When trigonal S1 Se1 Zr1 (P3m1, trigonal) (-1.2% uniaxial strain along [11-20]) is calculated with PBE+D3(BJ), the E_strain is 1.276 meV atom⁻¹ and the uniaxial stress (+ tensile, − compressive) is -1.443 GPa.
When tetragonal C2 Cd2 Co3 Ni3 (P-4m2, tetragonal) is calculated with DFT-PBEsol, the cell volume per atom is 10.9 Å³ per atom.
When NiAs-type TiSb is calculated with rSCAN, the cell volume per atom is 21.9 Å³ per atom. As measured, it has a volume of 22.91 Å³/atom (diffraction).
When orthorhombic ordered CsCl0.25Br0.75 (Cmmm, orthorhombic) (-1% biaxial strain in the (001) plane) is calculated with RPBE+D3, the calculated E_g is 4.71 eV.
We ran vdW-DF-cx on NbMo3Se2Te6 (Imm2) (remark: doubtful: it includes the strain energy of another functional's geometry) and found that its ΔE_f is -0.34 eV per atom.
We ran PBE0@PBE on β-tridymite SiO2 (P6_3/mmc, hexagonal) (+2.4% uniaxial strain along [11-20], other dimensions held) and found that its calculated smallest valence-to-conduction band gap at the same k-point is 7.882 eV. In experiments on unstrained SiO2 (P42/mnm), the optical gap is 8.75 eV (single crystal, 290 K, optical absorption threshold).
When trigonal C3 Hf1 Mo1 Ta1 (P3m1, trigonal) is calculated with MACE-MPA-0 (machine-learned potential), the cell volume per atom is 11.3 Å³ per atom.
We ran DFT-PBE on orthorhombic S1 Te2 Zn3 (C222, orthorhombic) (-1.2% biaxial strain in the (001) plane) and found that its cell volume per atom is 26.5 Å³ per atom.
When hexagonal Co6 Ta1 W1 (P-6m2, hexagonal) (spins ferromagnetic) is calculated with DFT-PBE, the density of states within about 0.2 eV of the Fermi energy is 0.870 states/eV per atom, the spin polarization around the Fermi energy is 12.81 % and the maximum site-projected spin moment is 0.365 Bohr magnetons.
When cubic Ni1 Si2 (Fm-3m, cubic) (+1.5% biaxial strain in the (001) plane) is calculated with DFT-PBE, the cell volume per atom is 13.6 Å³ per atom. Experimentally, unstrained Ni1 Si2 (Fm-3m) has a volume of 13.17 Å³/atom (diffraction).
When IrAg (P-6m2) is calculated with RPBE, the ΔE_f is 0.41 eV per atom.
We ran mBJ on HgZn3S4 (P3m1) (-0.75% biaxial strain in the (0001) plane) and found that its effective mass of electrons is 0.28 m_0.
When Ge7Sn (P3m1) is calculated with PET-OMAD-S (machine-learned potential), the cell volume per atom is 24.2 Å³ per atom.
We ran PET-OMat-S (machine-learned potential) on monoclinic ordered AlAs0.875Sb0.125 (Pm, monoclinic) (+2% biaxial strain in the (001) plane, other dimensions held) and found that its E_strain is 8.873 meV atom⁻¹ and its average in-plane stress (tensile positive) is 2.779 GPa.
We ran PET-MAD-S 1.6 (machine-learned potential) on orthorhombic Hf2 Na1 O6 Sc1 (Pmm2, orthorhombic) (at 4.5 GPa) and found that its cell volume per atom is 13.2 Å³ per atom.
When monoclinic Mo2 Te8 V1 W1 (Pm, monoclinic) is calculated with r2SCAN+D3(BJ), the cell volume per atom is 25.0 Å³ per atom.
When orthorhombic Ge1 O6 Si2 (C222, orthorhombic) is calculated with DFT-PBEsol, the cell volume per atom is 14.6 Å³ per atom.
When rhombohedral Al1 Ga1 O3 (R3c, rhombohedral) (+3.6% biaxial strain in the (0001) plane, other dimensions held) is calculated with DFT (LDA), the effective mass of electrons is 0.31 m_0.
We ran DFT-PBE on orthorhombic C1 N1 Ta1 W1 (Pmm2, orthorhombic) and found that its density of states within about 0.2 eV of the Fermi energy is 0.123 states/eV per atom.
When orthorhombic ordered Sn2.5Ge0.5C2 (Imm2, orthorhombic) is calculated with PET-MAD-S 1.6 (machine-learned potential), the bulk elastic modulus is 108 GPa.
We ran DFT-r2SCAN on monoclinic O4 Si1 Zr1 (C2/m, monoclinic) and found that its cell volume per atom is 12.2 Å³ per atom. Measurements on O4 Si1 Zr1 (I41/amd) find a volume of 10.94 Å³/atom (diffraction).
When monoclinic ordered Hg2Sn0.5Ge0.5Se4 (C2, monoclinic) is calculated with HSE06@PBE, the calculated smallest valence-to-conduction band gap at the same k-point is 0.983 eV.
When tetragonal CaCl2 is calculated with HSE06@PBE, the calculated smallest valence-to-conduction band gap at the same k-point is 6.888 eV. Experimentally, CaCl2 (Pnnm) has a band gap of 10.5 eV (single crystal, XPS and quantum yield).
When monoclinic Mn2 O8 Pb1 Sn2 (C2, monoclinic) is calculated with DFT-r2SCAN, the maximum site-projected spin moment is 1.810 Bohr magnetons.